First-principles data

MgPbSSe(11-20) surface (R3m), slab thickness = 6.1 Å by HSE06@PBE → calculated band gap 1.40 eV
ordered Al0.5Ga0.5As(11-20) surface (P3m1), slab thickness = 8.0 Å by PBE+D3(BJ) → electron affinity 3.77 eV
2H-tungsten disulfide, Fe_W, 1 of 8 replaced by DFT-PBE → net spin moment of the cell 2 μB, largest spin moment on one atom 2.046 μB
GaAl2Sb3 (P3m1), neutral Sb vacancy (next to 3 Al and 1 Ga), 24-atom cell by DFT (LDA) → calculated gap between filled and empty levels 0.000 eV
hafnium oxide(001) surface (Pbca), slab thickness = 5.1 Å by DFT-PBEsol → ionization potential 7.32 eV
ordered In0.5Al0.5N (P3m1), neutral V_Al, 36 atoms per supercell by mBJ → net spin moment of the cell 3 μB, largest spin moment on one atom 0.537 μB
Ge3Sn2SiN8 (Pm) by rev-vdW-DF2 (remark: doubtful) → hole mass (harmonic mean over directions) 3.447 m_e
ordered Hf0.5Ti0.5SeTe (Pm), 2D form, number of layers: 2 by r²SCAN+D3(BJ) → density of states within about 0.2 eV of the Fermi level 0.264 states/eV per atom
CoPtGeSi(100) surface (P2_1), slab thickness = 14.3 Å by DFT (LDA) → work function 4.85 eV
molybdenum mononitride (P3m1), neutral O_i, 36 atoms per supercell by DFT (LDA) → density of states within about 0.4 eV of the Fermi level 0.513 states/eV per atom
FeNi3B2 (Fmm2), (110) surface, 5.4 Å film by DFT-PBE → work function 4.60 eV
gamma-GaSe (R3m), sheet, 3 layers by vdW-DF → calculated band gap 1.35 eV [measured: GaSe (R3m): band gap = 2.3 eV (film, doped, 3 layers, 77 K, Scanning tunnelling spectroscopy)]
Mg3ZnO4 (Pm-3m), neutral Zn-on-Mg antisite, 32-atom cell by DFT-PBE → mean outward shift of the defect site's first shell of neighbours 0.028 Å, largest shift of a host atom 0.031 Å
MoSSe (Imm2), 2D form, 1L nanosheet by optB88-vdW → electron affinity 4.19 eV
NbPdSi (niobium palladium silicide) (Pnma) by DFT-r2SCAN → density of states within about 0.4 eV of the Fermi level 0.526 states/eV per atom
ScCu2InO4 (C2/m), (010) surface, 8.1 Å film by DFT-HSE06 → calculated smallest direct gap 1.948 eV
Nb2WCN2 (Amm2), (010) surface, 8.8 Å film by DFT-PBE → work function 4.23 eV
LiAgTaNbO6 (R3) by DFT-r2SCAN → bulk modulus 116 GPa
beta-NbNO by WC → calculated widest gap near the Fermi level 1.569 eV, calculated gap between filled and empty levels 1.569 eV [measured: NbNO (P21/c): optical gap = 2.1 eV (at an unstated temperature, on a film)]
Cs3KAg2SbBi (Pm) by DFT-HSE06 → calculated band gap 1.44 eV
ordered W0.5Mo0.5SSe (Cm), 2D form, number of layers: 3 by DFT (LDA) → calculated smallest direct gap 1.411 eV [measured: W0.5Mo0.5SSe (alloy, P63/mmc): optical gap = 1.74 eV (nanostructure, UV-Vis absorbance)]
tungsten digermanide (I4/mmm) by DFT-PBEsol → volume 14.9 Å³ per atom
yttrium monochloride (R-3m), 2D form, number of layers: 3 by PBE+D3(BJ) → mean distance to the nearest neighbour 2.762 Å, height between the outermost atoms 25.06 Å, mean spacing of the layers 9.350 Å
Ag4Br3Cl (Pm-3m), neutral Cl interstitial, 32-atom cell by GFN1-xTB (tight binding) → calculated widest gap near the Fermi level 1.760 eV, calculated gap between filled and empty levels 0.000 eV
ordered WSe0.25Te1.75 (P3m1), Sb_W (site 2 of 4), 1 of 12 replaced by optB88-vdW → calculated gap between filled and empty levels 0.000 eV
ZrSe3 (P21/m), La substituting for Zr, 12.5% La by rev-vdW-DF2 → density of states within about 0.4 eV of the Fermi level 0.304 states/eV per atom
BiSb3S2Te4 (Cm), Se_S (next to 3 Bi), 1 of 6 replaced by SevenNet-0+D3(BJ) (machine-learned potential) → substitution energy 0.03 eV
ZrGeTe(100) surface (P4/nmm), slab thickness = 3.9 Å by DFT-HSE06 → calculated band gap 0.00 eV [measured: bulk ZrGeTe (tetragonal ZrSiS-type (PbFCl-type), P4/nmm): band gap = 0 eV (metallic, no gap)]
trigonal tellurium(10-11) surface (P3_221), slab thickness = 8.4 Å by DFT-PBE (remark: doubtful: it includes the strain energy of another functional's geometry) → surface energy 0.25 J/m²
4Hb-tantalum diselenide (P6_3/mmc) by MACE-MPA-0 (machine-learned potential) (remark: doubtful: it includes the strain energy of another functional's geometry) → energy of formation -0.79 eV per atom
LaYSc2O6 (Cm), (010) surface, 5.2 Å film by SevenNet-l3i5 (machine-learned potential) → surface energy 1.13 J/m²
Li2FeCoO4 (lithium iron cobalt oxide) (C2/m), (010) facet, slab thickness = 4.2 Å by DFT-PBEsol → work function 4.34 eV